DFT results

rutile NiF2 [P42/mnm]
functional: PET-OMat-S (machine-learned potential)
bulk modulus: 109 GPa
experiment: bulk modulus = 120.7 GPa (adiabatic)

rhombohedral GaInO3 [R3c, #161], +1.5% biaxial strain parallel to (0001)
functional: HSE06@PBE
computed Eg (direct): 2.832 eV
experiment: unstrained GaInO3 (β-Ga2O3 type, C2/m): band gap = 3.3 eV (approximate)

trigonal Cs3As5O9 [P31m, #157]
functional: DFT (PBE)
lattice constant a: 8.719 Å
cell length c: 6.231 Å
mass per unit volume: 3.713 g/cc
⟨dNN⟩: 1.997 Å
experiment: a = 8.455, c = 6.026 Å (single crystal, single-crystal X-ray diffraction)

trigonal Cd2AsBr [P3m1, #156], at the lattice parameters of Cd2AsCl
functional: PBEsol+D3(BJ)
computed VBM–CBM gap: 0.00 eV